Computed values

Crystal  Symmetry  System  Theory  Remark  Result  expt.
L10 NiFe  P4/mmm  -  MEAM (force field)  -  c44 81.33 GPa; Poisson's ratio from the Hill-averaged bulk and shear moduli 0.326; polycrystalline longitudinal sound velocity 5.761 km s⁻¹; polycrystalline transverse sound velocity 2.930 km s⁻¹; θ_D from elastic constants 432.9 K  NiFe (alloy, Fm-3m): Debye temperature = 419 K (from elastic constants, from low-temperature single-crystal elastic constants)
monoclinic HfTi₃O₈  P2  +1% biaxial strain in the (001) plane  DFT (r2SCAN)  -  a 4.687 Å; b 5.622 Å; unit cell dimension c 4.939 Å; ρ 5.743 g/cm3; ⟨d_NN⟩ 1.903 Å; shortest O–neighbor distance in the first coordination shell 1.871 Å  -
rhombohedral ZrVH₄  R-3m  -  DFT-PBE  -  atomic volume 7.8 Å^3/atom  -
tetragonal Pb₂ZrSnO₆  P4/mmm  -  DFT-PBE  -  ΔE_f -1.92 eV atom⁻¹  -
hexagonal MnS (manganese sulfide)  P6₃/mmc  on the lattice of MnSe  PET-OMat-S (machine-learned potential)  -  modulus of rigidity (Hill average) 14.23 GPa; polycrystalline Young's modulus (Hill) 35.76 GPa; Poisson's ratio from the Hill-averaged bulk and shear moduli 0.257; polycrystalline longitudinal sound velocity 3.391 km s⁻¹; polycrystalline transverse sound velocity 1.941 km s⁻¹; θ_D from elastic constants 240.1 K  unstrained MnS (NaCl type, Fm-3m): Debye temperature = 420 K (from elastic constants)
TaNbC2  P-6m2  -2.4% biaxial strain in the (0001) plane  PET-OMat-S (machine-learned potential)  without LO-TO splitting  maximum zone-center phonon frequency (no LO-TO splitting) 669 cm^-1  -
rhombohedral AuAlO₂  R-3m  -  DFT-PBE  doubtful  electronic density of states near the Fermi level (within about 0.2 eV) 0.058 states/eV per atom  -
AuCu3OS  R3m  -  DFT (r2SCAN)  -  harmonic average of the effective mass of holes over crystal directions 0.532 mₑ  -
monoclinic Co₃Ni₄Cu  P2/m  -  SevenNet-0 (machine-learned potential)  without LO-TO splitting  maximum zone-center phonon frequency (no LO-TO splitting) 284 cm^-1  -
trigonal InGa₂As₂Sb  P3m1  +1% biaxial strain in the (10-10) plane  PBE+D3  -  computed bandgap 0.00 eV  -
delta-titanium nitride  -  -  DFT-PBE  -  atomic volume 9.6 Å^3/atom  volume = 9.51 Å³/atom (diffraction)
monoclinic ZnV₂O₆ (zinc metavanadate)  C2  at 5 GPa  DFT (LDA)  -  atomic volume 10.0 Å^3/atom  ZnV2O6 (C2) at ambient pressure: volume = 11.07 Å³/atom (diffraction)